First-principles data

[PBEsol] trigonal Ga3PAs2 [P3m1] (remark: without LO-TO splitting): top zone-centre optical mode = 354 cm^-1
[WC] tetragonal NiAuIn4 [P4/mmm]: density of states within about 0.2 eV of the Fermi energy = 0.372 states/eV per atom
[PBEsol] trigonal Ge5Si2C [P3m1]: lowest optical-branch frequency at the BZ center (negative for an imaginary mode) = 57.54 cm^-1
[HSEsol] tetragonal CdZrZn [P4/nmm]: density of states within about 0.4 eV of the Fermi energy = 0.405 states/eV per atom
[PET-OMat-S (machine-learned potential)] monoclinic Ca2Au3Ga [Cm]: lowest optical-branch frequency at the BZ center (negative for an imaginary mode) = 51.34 cm^-1
[PBEsol] triclinic Ca3Sn2GeTe6 [P1]: ΔE_f = -0.93 eV per atom
[r2SCAN] NaK2P [Fm-3m]: crystallographic density D_x = 1.863 g/cm³, mean nearest-neighbor separation = 3.370 Å, cell parameter a = 7.782 Å, average Na-site bond length (8 nearest neighbors) = 3.370 Å
[HSE06] tetragonal ZnGa2GeN4 [I-42m]: computed band gap E_g = 2.99 eV [expt.: ZnGa2GeN4 (alloy, P63mc): band gap = 3.02 eV]